Calculated properties

Formula	Space group	Case	Functional	Volume [Å³/atom]	observed
Ga3AlP2Sb2	R3m	+2.4% uniaxial strain along [11-20]	LDA	24.0	-
Pb3O4	Pbam	+0.75% biaxial strain in the (100) plane	PET-OMat-S (machine-learned potential)	18.0	unstrained Pb3O4 (P42/mbc): volume 18.20 Å³/atom (293 K, diffraction)
MgTiN2	R-3m	+2% biaxial strain in the (0001) plane	PET-OMAD-S (machine-learned potential)	10.0	-
ordered Si0.5Ge0.5	P-6m2	at 6 GPa	M06-SX	19.7	-
Be2CdZn2S5	R3m	+1% biaxial strain in the (11-20) plane	HSE06	18.9	-
Cd2Hg2SeTe3	R3m	-	HSE06	33.8	-
Ti3Pd5	P4/mmm	+3% biaxial strain in the (001) plane	N12	15.7	-
GaBP2	R3m	+3% biaxial strain in the (0001) plane	r2SCAN	16.6	-
LaCo2Si2	Fmmm	-	SevenNet-0 (machine-learned potential)	16.2	LaCo2Si2 (I4/mmm): volume 16.27 Å³/atom (diffraction)
CaSnO3	R-3	+2% biaxial strain in the (0001) plane	PBEsol	13.6	unstrained CaSnO3 (R-3): volume 13.29 Å³/atom (diffraction)
Ba2Cu3AgO4	C2/m	+2% uniaxial strain along [010]	r2SCAN	17.2	-
Ti2CoAl3	R-3m	-	PBEsol	14.4	-